| Crystal | Space group | Case | Theory | Remark | Result | experiment |
|---|---|---|---|---|---|---|
| cubic K2SiH6 | Fm-3m | - | DFT (LDA) | - | bulk modulus B0 26 GPa | - |
| orthorhombic ScLaSi₂ (scandium lanthanum silicide) | Amm2, orthorhombic | - | hybrid DFT (HSE06) | without LO-TO splitting | maximum zone-center phonon frequency (no LO-TO splitting) 356 cm-1 | - |
| monoclinic Ba₂LaBiO₆ (barium lanthanum bismuth oxide) | C2/m, monoclinic | uniaxially strained by -1.5% along [010] | DFT (r2SCAN) | - | volume 16.9 Å³/atom | - |
| PdSe2I6 | P-1 | at 4 GPa | r2SCAN+D3(BJ) | - | volume 30.7 Å³/atom | - |
| orthorhombic CaTe₃ (calcium telluride) | Aea2, orthorhombic | - | DFT (PBEsol) | - | heat of formation -0.67 eV/atom | - |
| monoclinic As₂STeSe | P2/m, monoclinic | - | rVV10 | - | bulk modulus B0 39 GPa | - |
| rhombohedral CdZn₄Se₄Te | R3m, rhombohedral | under an applied pressure of 1 GPa | DFT (r2SCAN) | - | volume 24.6 Å³/atom | - |
| hexagonal Ru₂B₃ (ruthenium boride) | P6₃/mmc, hexagonal | - | SCAN | - | volume 9.2 Å³/atom | volume 9.36 Å³/atom (diffraction) |